Compound, Symmetry, Case, Method, Result, measured
C6H8N2O2, P21/c, at 6 GPa, HSE06+D3(BJ), calculated Eg^dir 3.130 eV, -
Be3HgTe4, P-43m, -, DFT-HSE06, calculated Eg^dir 1.704 eV; direction-averaged hole mass mh (harmonic mean) 0.275 m_0; Hill-averaged shear modulus GH 30.76 GPa; Young's modulus (Voigt–Reuss–Hill average) 77.82 GPa; elastic stiffness coefficient c11 85.65 GPa; elastic stiffness coefficient c12 39.96 GPa, -
ScSiO, R-3m, -, GW (G0W0@r2SCAN), calculated Eg^dir 1.546 eV; median photon energy of the optical transitions 4.370 eV, -
Rb2AsSiH, P21/m, -, HSE12, calculated Eg^dir 1.389 eV, -
chalcopyrite silver gallium sulfide, -, +2.4% biaxial strain in the (100) plane, DFT-r2SCAN, calculated Eg^dir 1.467 eV, "unstrained AgGaS2 (chalcopyrite, I-42d): band gap 2.7 eV (298 K)"
BeHg4Te5, I-4, -, HSEsol, calculated Eg^dir 0.537 eV, -
Ag2TeI6, R-3, -, DFT (LDA), calculated Eg^dir 1.140 eV, -
Sr2CaPBi, P4/mmm, -, r2SCAN+D4, calculated Eg^dir 0.310 eV, -
LiAlSe2 (lithium aluminum selenide), R3m, -, DFT-HSE06, calculated Eg^dir 1.730 eV, "LiAlSe2 (Pna21): band gap 3.6 eV (powder, optical band gap)"
Ca2SiS4, P21/m, -, DFT-r2SCAN, calculated Eg^dir 3.208 eV, -
InAl5As3P3, P3m1, at 3 GPa, r2SCAN50, calculated Eg^dir 4.639 eV, -
Li2HfF6 (lithium hexafluorohafnate), P312, -, DFT-HSE06, calculated Eg^dir 9.617 eV, -